At the mBJ level, Na2AgTl3S6 in C2/m (+0.75% biaxial strain in the (001) plane) shows a theoretical bandgap energy of 1.00 eV.
According to LDA, C₇H₁₃ClN₂O₅ in P2₁/c (applied [001]–[010] shear of +2.4%) has a theoretical direct gap Eg,dir of 4.095 eV.
At the r2SCAN level, Lu2C2N4O in C2/c shows a formation energy of -1.46 eV per atom.
In the lab, O3Ti2 (R-3c) shows a bulk modulus of 207.6 GPa (adiabatic). At the MACE-MPA-0 (machine-learned potential) level, O₃Ti₂ in Ia3̄ shows a B0 of 166 GPa.
According to LDA, C6H2B2Cl2Se4 in P-1 (at 2 GPa) (remark: doubtful) has a mh* (harmonic average over directions) of 2.044 m₀.
According to MS2, Al₄MgY in F4̄3m (remark: doubtful: it includes the strain energy of another functional's geometry) has a formation energy of -0.26 eV per atom.
According to PBEsol, HgLuSn₂ in P4/nmm (remark: without LO-TO splitting) has a maximum zone-center phonon frequency (no LO-TO splitting) of 143 cm^-1.
At the SevenNet-0 (machine-learned potential) level, Ga3Al3N5As in Pmm2 (remark: doubtful: it relaxed to a cell whose proportions differ from the given one's by over 8%) shows a polycrystalline shear modulus in the Voigt-Reuss-Hill approximation of 59.59 GPa, an E_Hill of 158.4 GPa, a ν_VRH of 0.329, a Vickers hardness (empirical model) of 8.999 GPa, a longitudinal sound velocity vl (polycrystalline) of 7.061 km s⁻¹ and a polycrystalline transverse sound velocity of 3.567 km s⁻¹.
According to HSE06, O₅Ta₂ in Cmmm (applied [001]–[100] shear of +3.6%) has an average nearest-neighbor distance of 1.931 Å, a shortest Ta–X distance (X in the first shell) of 1.897 Å and a longest center-to-vertex distance in the Ta coordination polyhedron of 2.197 Å.
As measured, HfSi (Pnma) has a volume of 16.97 Å³/atom (diffraction). According to PBEsol, HfSi in F4̄3m has a volume of 26.9 Å³ per atom.
According to r2SCAN, La2NiVO6 in R-3 (at 1.5 GPa) has a ΔV/V of -0.829 %.
At the rMS-RPBEl level, SiZr₂ in I4/mcm (under uniaxial strain of +1.5% in the [001] direction) shows a D(E) averaged from about 0.2 eV below to about 0.2 eV above EF of 0.571 states/eV per atom, an E(ε) − E(0) of 2.831 meV/atom and a tension-positive uniaxial stress of 2.916 GPa.
At the TM level, Ni3PdPt4Pb4 in I4mm (+3% biaxial strain in the (100) plane) shows a theoretical bandgap energy of 0.00 eV.
According to PET-MAD-S 1.6 (machine-learned potential), AgInSiTe₄Zn in I4̄ has a minimum optical phonon frequency ω_min at the Γ point (imaginary modes negative) of 35.56 cm^-1.
According to rev-vdW-DF2, CF₄ in Cmc2₁ (under 3 GPa) (remark: doubtful) has a mh* (harmonic average over directions) of 5.138 m₀.
According to HSE06, SrPbMgH6 in P3m1 has an a of 5.560 Å, a cell length c of 4.173 Å, a mass density of 4.833 g/cm³, an average nearest-neighbor distance of 2.048 Å, a shortest Mg–X distance (X in the first shell) of 1.886 Å and a longest center-to-vertex distance in the Mg coordination polyhedron of 2.098 Å.
According to r2SCAN, Ca2NiN2 in I4/mmm (+3.6% shear strain between [001] and [110]) has a magnetic moment of 0.00 μ_B/atom.
At the rVV10 level, Ir₂Pd₃RuSi₃ in Amm2 shows a D(E) averaged from about 0.2 eV below to about 0.2 eV above EF of 0.574 states/eV per atom.
At the WC level, CsRbK2Cl4 in P2/m shows a theoretical bandgap energy of 4.98 eV.
At the r2SCAN level, RhCu6 in Fmmm shows a volume of 12.0 Å³ per atom.
At the HSE06 level, CdHg2ZnTe4 in I-4 shows a theoretical bandgap energy of 0.81 eV.
At the LDA level, BiO₆Sr₃ in R3̄ (under uniaxial strain of -0.5% in the [0001] direction) (remark: doubtful: the average over energy may be far from the value at the Fermi level itself, and can even change the other way) shows a D(E) averaged from about 0.2 eV below to about 0.2 eV above EF of 1.155 states/eV per atom.
According to WC, CoRh in C2/m has a theoretical bandgap energy of 0.00 eV.
At the HSE06 level, Au3Sn in Pmmn shows a D(E) averaged from about 0.2 eV below to about 0.2 eV above EF of 0.251 states/eV per atom.